Simulation summary

In3Ga2AsN6 [P3m1] | GFN1-xTB (tight binding) | Hill shear modulus 15.83 GPa | Hill-averaged Young's modulus 44.67 GPa | stiffness matrix element C11 107.2 GPa | stiffness matrix element C12 96.40 GPa | stiffness matrix element C13 52.80 GPa | stiffness matrix element C33 135.5 GPa
NiAs-type MgTe [P63/mmc] | BLYP | V/N 28 A^3/atom; vs measured: MgTe (P63mc): volume = 32.42 Å³/atom (diffraction)
SnAlCe [I4<sub>1</sub>md], (001) plane strained biaxially by -0.8% | DFT (PBEsol) (remark: doubtful) | DOS near E<sub>F</sub> (about ±0.2 eV) 2.530 states/eV per atom
Ag [R-3m], P = 8 GPa | SCC-DFTB (tight binding) | V/N 18 A^3/atom; vs measured: Ag (Fm-3m) at ambient pressure: volume = 17.05 Å³/atom (293 K, diffraction)
Co4NiSi10 [Immm], at 8 GPa | r2SCAN meta-GGA | DOS near E<sub>F</sub> (about ±0.4 eV) 0.259 states/eV per atom
Ti2Nb2CN3 [Pmmm], +1% uniaxial strain along [010] | optB88-vdW | DOS near E<sub>F</sub> (about ±0.2 eV) 0.407 states/eV per atom
Mo<sub>2</sub>NbSe<sub>4</sub> [C2/m], ε_[001] = +3%, uniaxial | DFT (PBEsol) | DOS near E<sub>F</sub> (about ±0.2 eV) 0.527 states/eV per atom | E(ε) − E(0) 6.227 meV/atom | σ<sub>uniaxial</sub> (tensile > 0) 3.895 GPa
GeSi<sub>2</sub> [Imma], P = 3 GPa | GFN1-xTB (tight binding) | V/N 22 A^3/atom
InCdScO<sub>4</sub> [Imma], ε_[100] = +1.5%, uniaxial | DFT (PBE) | hole eff. mass (directional harmonic avg.) 2.377 m0 | E(ε) − E(0) 1.331 meV/atom | σ<sub>uniaxial</sub> (tensile > 0) 2.162 GPa
CaCr2PAs [P3m1], at 4 GPa | DFT-LDA | magnetization M 0.2 μB/atom
NbTaO<sub>5</sub> [Pmn2<sub>1</sub>], ε_[001] = +3%, uniaxial | DFT (PBE) | longest O bond length in the first coordination shell 2.331 angstrom | average transverse strain -0.991 %
AgRbS [I4/mmm] | SevenNet-0+D3(BJ) (machine-learned potential) | stiffness matrix element C44 2.58 GPa | ν<sub>VRH</sub> 0.275 | polycrystalline longitudinal elastic wave velocity v<sub>l</sub> 2.323 km s⁻¹ | aggregate shear-wave velocity V<sub>S</sub> 1.294 km s⁻¹ | θ<sub>D</sub> from elastic constants 130.8 K
Ag<sub>2</sub>Ba<sub>2</sub>CS [P-6m2] | r2SCAN meta-GGA | ΔH<sub>f</sub> -0.2 eV atom⁻¹
B27 TiSi, ε_[100] = -3.6%, uniaxial | DFT-LDA | V/N 14 A^3/atom
Zn<sub>2</sub>NiSc [Fm-3m], using the TiNiZn<sub>2</sub> cell parameters | PW91 | DOS near E<sub>F</sub> (about ±0.2 eV) 0.443 states/eV per atom | mean Fermi speed 5.177 10⁵ m/s | maximum atom-resolved spin moment 0.000 μB
Ru5Pt3 [P-6m2], +2.4% biaxial strain in the (0001) plane | SCAN | DOS near E<sub>F</sub> (about ±0.2 eV) 1.118 states/eV per atom
CrSb2 [Pnn2] | DFT (PBEsol) | DOS near E<sub>F</sub> (about ±0.4 eV) 0.362 states/eV per atom | maximum atom-resolved spin moment 2.311 μB; vs measured: CrSb2 (orthorhombic marcasite, Pnnm): ordered moment = 1.9 μB (for Cr, neutron diffraction)
Ba<sub>2</sub>Ag<sub>2</sub>PBi [P-6m2], (11-20) plane strained biaxially by +0.75% | DFT (PBEsol) | out-of-plane strain normal to (11-20) -0.545 %
MgCaO2 [R-3m] | HSE06@PBE | calculated band gap 6.2 eV
ordered Hf<sub>0.25</sub>Ti<sub>0.75</sub>O<sub>2</sub> [C2/m] | GW (G0W0 from PBE) | calculated minimum direct band gap 3.341 eV
BiNaO<sub>2</sub> [P4mm], P = 5 GPa | PET-MAD-S 1.6+D3(BJ) (machine-learned potential) | V/N 14 A^3/atom; vs measured: BiNaO2 (C2/c) at ambient pressure: volume = 15.60 Å³/atom (diffraction)
Mn<sub>2</sub>Li<sub>6</sub>GeF<sub>18</sub> [P321] | PBE+U | unit-cell parameter a 8.535 angstrom | unit cell dimension c 4.683 angstrom
MgCd5S6 [P31m] | r2SCAN meta-GGA | electron effective mass 0.19 m0
Ge3 S1 Se1 Te1 [P3m1] | B3PW91 | calculated band gap 1.3 eV